Computed values

SevenNet-l3i5 (machine-learned potential) run on rhombohedral BaSrNCl [R3m] finished: lowest optical-branch frequency at the BZ center (negative for an imaginary mode) = 73.07 cm-1
r2SCAN meta-GGA run on rhombohedral Na₃H₆NbO₇ [R3] (remark: doubtful: it includes the strain energy of another functional's geometry) finished: formation enthalpy = -1.69 eV atom⁻¹
optB88-vdW run on orthorhombic Ge₅Si [Imm2], (001) biaxial strain, ε = -0.5% finished: strain energy per atom = 0.421 meV atom⁻¹, mean biaxial stress (tension positive) = -0.579 GPa
DFT (PBEsol) run on rock-salt lanthanum monoselenide finished: lattice parameter a = 6.023 Å, ρ = 6.625 g/cm^3, average nearest-neighbor distance ⟨d_NN⟩ = 3.011 Å [experiment: a = 6.067 Å (fcc)]
PBE+D3 run on trigonal Zn₂PCl [P3m1], (0001) biaxial strain, ε = +1% finished: calculated band gap = 0.00 eV
DFT (PBE) run on hexagonal LaYH₆O₆ [P6̄], ε_biax = +2.4% in the (0001) plane, all other strains zero finished: electron effective mass m* = 0.52 m₀
r2SCAN meta-GGA run on tausonite (strontium titanium trioxide), uniaxial strain ∥ [111]: -3% finished: strain energy per atom = 10.85 meV atom⁻¹, σ (uniaxial, tension positive) = -9.506 GPa
DFT-LDA run on tetragonal PbTiO3 [P4mm], -1.6% biaxial strain in the (110) plane finished: calculated band gap = 1.48 eV
DFT (PBE) run on VNCl [Cmmm] (remark: without LO-TO splitting) finished: highest optical phonon frequency at Γ = 753 cm-1
HSE06@PBE run on t-zirconium(IV) oxide, (110) biaxial strain, ε = -2.4% finished: calculated band gap = 5.93 eV [experiment: unstrained ZrO2 (tetragonal, P42/nmc): band gap = 5.8 eV]
MACE-MPA-0 (machine-learned potential) run on monoclinic Co₂Pt₂GeSi₃ [Pm] finished: B_0 = 180 GPa
DFT (PBEsol) run on orthorhombic YbSi [Cmcm], +1.6% uniaxial deformation along [100], cell otherwise fixed finished: N(E) within ~0.2 eV of E_F = 0.403 states/eV per atom, strain energy per atom = 1.812 meV atom⁻¹, σ (uniaxial, tension positive) = 1.617 GPa
r2SCAN meta-GGA run on monoclinic Nb₂W₂Mo [Cm], ε_biax = +3% in the (001) plane, all other strains zero finished: average nearest-neighbor distance ⟨d_NN⟩ = 2.784 Å, smallest first-neighbour distance of tungsten = 2.784 Å, longest W bond length in the first coordination shell = 2.873 Å
DFT (PBEsol) run on Ba2YNbO6 [Fm-3m], +1.5% biaxial strain in the (110) plane finished: calculated minimum direct energy gap = 2.788 eV [experiment: unstrained Ba2YNbO6 (Fm-3m): band gap = 3.8 eV (powder, diffuse reflectance)]
r2SCAN meta-GGA run on orthorhombic CrFeCoNi [Pmm2] (remark: doubtful: it includes the strain energy of another functional's geometry) finished: formation enthalpy = 0.17 eV atom⁻¹
GFN1-xTB (tight binding) run on WZrS3Se [P3m1] (remark: doubtful: it relaxed to a cell whose proportions differ from the given one's by over 8%) finished: B_0 = 57 GPa
DFT (PBE) run on monoclinic GeSiO₄ [P2₁/c], uniaxial strain ∥ [001]: +2% finished: electron effective mass m* = 0.33 m₀
MACE-MPA-0 (machine-learned potential) run on orthorhombic CuZn₆O₇ [Imm2] finished: lowest optical-branch frequency at the BZ center (negative for an imaginary mode) = 47.08 cm-1
MACE-MPA-0 (machine-learned potential) run on trigonal lanthanum yttriate [P3̄m1], (101̄0) biaxial strain, ε = +1% finished: lowest optical-branch frequency at the BZ center (negative for an imaginary mode) = 65.79 cm-1
SevenNet-0 (machine-learned potential) run on FeNiF4 [Cmmm] finished: cell volume per atom = 12.1 Å3/atom
r2SCAN meta-GGA run on VMoN2 [P-6m2], +1% biaxial strain in the (0001) plane finished: N(E) within ~0.2 eV of E_F = 0.561 states/eV per atom, strain energy per atom = 3.796 meV atom⁻¹, mean biaxial stress (tension positive) = 6.542 GPa
GW (G0W0 from PBE) run on BeZnO2 [P3m1], +0.75% biaxial strain in the (0001) plane finished: calculated band gap = 4.08 eV
rev-vdW-DF2 run on FeB-type TiSi [Pnma], +3% biaxial strain in the (001) plane finished: calculated band gap = 0.00 eV [experiment: unstrained TiSi (Pnma): band gap = 0 eV (metallic, no gap)]
r2SCAN meta-GGA run on orthorhombic TiWO₅ [Pmc2₁] (remark: doubtful: it includes the strain energy of another functional's geometry) finished: formation enthalpy = -2.61 eV atom⁻¹